Calculated properties

Calculations on La substituting for Sr in SrAg2S2 (Fddd) (1 in 6) with r²SCAN yield a substitution energy E$_{sub}$ of 0.56 eV.
Calculations on Ru2Cu3Pt5Al4 (Amm2) with HSE06 yield an average DOS within approximately ±0.4 eV of the Fermi level of 0.393 states/eV per atom.
Calculations on Cd$_{Mg}$ in MgC$_2$ (No. 136) (site fraction 1/16) with HSE06 yield a substitution energy E$_{sub}$ of 2.01 eV.
With PBEsol, we obtain for Be substituting for As in TaAs (I41md) (1 in 18) a theoretical electronic gap between occupied and empty levels of 0.000 eV.
Calculations on a (1 1 0) slab of LaCoPdSb$_2$ (No. 129) (film thickness 6.8 Å) with PBEsol yield a theoretical band gap of 0.00 eV.
With HSE06, we obtain for a (0001) slab of CdSb$_2$ (No. 164) (film thickness 11.0 Å) a theoretical band gap of 0.00 eV.
With r2SCAN+D3(BJ)+SOC, we obtain for K substituting for Rb in RbHS (R3m) (1 in 12) (remark: doubtful: it includes the strain energy of another functional's geometry) a substitution energy E$_{sub}$ of 0.02 eV.
Calculations on Ti$_2$ZrNi$_4$Si$_4$ (No. 71) with r²SCAN yield a compression modulus of 186 GPa.
Calculations on Sn$_3$PtS$_8$ (No. 166) with LDA yield a directionally averaged hole effective mass (harmonic mean) of 1.596 m_0.
Calculations on neutral Al$_{Fe}$ (14-fold site) in Fe$_4$CoAl (No. 123) (24-atom cell, chemical potentials of the pure elements) with PET-OMat-S (machine-learned potential) yield a formation energy E$_f$ of -0.15 eV.
With HSE06, we obtain for the (10-10) surface of Zn3Se2Te (P63mc) (10.6 Å film) an ionization potential of 5.68 eV.
With r²SCAN, we obtain for In$_{Ti}$ in beta-Ti$_3$Au (No. 223) (site fraction 1/24) a lattice parameter a of 5.103 Å, a ⟨d$_{NN}$⟩ (dopant site, 14-fold coordination) of 3.002 Å and a ΔV$_{atom}$/V$_{atom}$ of 1.101 %.
Calculations on As$_4$Te$_3$ (No. 12) with PBEsol yield a lattice parameter a of 6.905 Å, a b-axis lattice constant of 3.977 Å, a c-axis lattice parameter of 12.92 Å, a ρ$_{calc}$ of 6.488 g/cm³, an average distance from each atom to its closest neighbor of 2.773 Å and an average distance from As to its 3 nearest neighbors of 2.713 Å.
Calculations on P$_{O}$ (site 2 of 2) in K$_3$YB$_2$O$_6$ (No. 58) (site fraction 1/24) with r²SCAN yield a lattice parameter a of 6.934 Å, a b-axis lattice constant of 9.381 Å, a c-axis lattice parameter of 5.582 Å, an average distance from the dopant site to its nearest neighbor of 1.887 Å and a ΔV$_{atom}$/V$_{atom}$ of 2.944 %.
Calculations on Co (Fm-3m) with LDA yield an average DOS within approximately ±0.2 eV of the Fermi level of 1.170 states/eV per atom, a ⟨v$_F$⟩ of 3.670 10⁵ m/s, a spin polarisation near the Fermi level of -70.08 % and a maximum local spin moment of 1.620 μB. Measurements on Co (cubic close-packed (fcc), nanocrystalline, Fm-3m) find an ordered moment of 1.8 μB (film, 21.6 nm, for Co, 300 K, SQUID magnetometry).
Calculations on Te substituting for I in SbSeI (Pnma) (12.5% Te) with B3LYP yield a theoretical largest energy gap near the Fermi level of 0.954 eV, a total spin moment per cell of 1 μB and a maximum local spin moment of 0.425 μB. Experimentally, undoped SbSeI (SbSI type, Pnma) has a band gap of 1.61 eV.
Calculations on As$_{S}$ (site 2 of 2) in a sheet of ZrS$_2$I$_2$ (site fraction 1/12) with r2SCAN+rVV10 yield a total spin moment per cell of 1 μB and a maximum local spin moment of 0.186 μB.
Calculations on Ca5Pd4Ag (P4/mmm) with HSE12s yield a theoretical band gap of 0.00 eV.
With r²SCAN, we obtain for the (110) surface of CsBr2 (I4/mmm) (10.3 Å film) a specific surface energy of 0.09 J/m^2.
Calculations on Nb$_2$MoWO$_{10}$ (No. 115) with WC yield an average DOS within approximately ±0.4 eV of the Fermi level of 0.288 states/eV per atom and an alloy formation enthalpy from the P4/nmm parent compounds NbMoO$_5$ and NbWO$_5$ of -2.440 meV per atom.
Calculations on a neutral Au-on-Cu antisite in LaAuCu4 (F-43m) (24-atom cell) with WC yield an average DOS within approximately ±0.4 eV of the Fermi level of 0.439 states/eV per atom.
With PBEsol, we obtain for PbNbF$_6$ (No. 225) a compression modulus of 52 GPa.
With PBEsol, we obtain for a (10$\bar{1}$0) slab of Mg$_2$Ge (No. 189) (film thickness 6.2 Å) an E$_{vac}$ − E$_F$ of 3.97 eV.
With r²SCAN, we obtain for Mg$_3$Sc$_5$MnSi$_6$ (No. 38) (two solute atoms near each other) an average DOS within approximately ±0.4 eV of the Fermi level of 0.390 states/eV per atom, a spin polarisation near the Fermi level of 9.68 %, a total spin moment per cell of 7.173 μB, a maximum local spin moment of 3.995 μB and an energy change ΔE on forming the pair from isolated defects of -0.159 eV.
With WC, we obtain for Pt$_{W}$ in tetragonal WO$_3$ (No. 130) (site fraction 1/8) a total spin moment per cell of 2 μB and a maximum local spin moment of 0.761 μB.
Calculations on neutral Bi$_{Te}$ (site 6 of 7) in Bi$_5$SbSe$_2$Te$_7$ (No. 1) (calculated in a cell of 30 atoms) with LDA yield a theoretical electronic gap between occupied and empty levels of 0.000 eV.
With rev-vdW-DF2, we obtain for neutral B$_{i}$ in Mg$_4$YPt$_2$ (No. 136) (28-atom cell, chemical potentials of the pure elements) (remark: doubtful: it includes the strain energy of another functional's geometry) a formation energy E$_f$ of 0.94 eV.
Calculations on a (1 0 0) slab of In$_2$GaP$_2$Sb (No. 119) (film thickness 4.2 Å) with HSE06 yield a theoretical min. direct gap of 1.234 eV.
Calculations on TiIr$_2$In (No. 123) with PBEsol yield a volume per atom of 15.7 Å^3/atom.
Calculations on Y$_3$RuNi$_2$ (No. 123) with MACE-MPA-0 (machine-learned potential) yield a volume per atom of 19.7 Å^3/atom.
Calculations on the (010) surface of MgCd2Zn2S5 (Cm) (7.9 Å film) with PET-MAD-S 1.6 (machine-learned potential) yield a specific surface energy of 0.50 J/m^2.
Calculations on MnRu$_5$Al$_{10}$ (No. 107) with PBEsol yield a ρ$_{calc}$ of 6.392 g/cm³, an average distance from each atom to its closest neighbor of 2.544 Å, a lattice parameter a of 4.358 Å, a c-axis lattice parameter of 22.71 Å, an average distance from Mn to its 8 nearest neighbors of 2.574 Å and an average distance from Ru to its 8 nearest neighbors of 2.571 Å.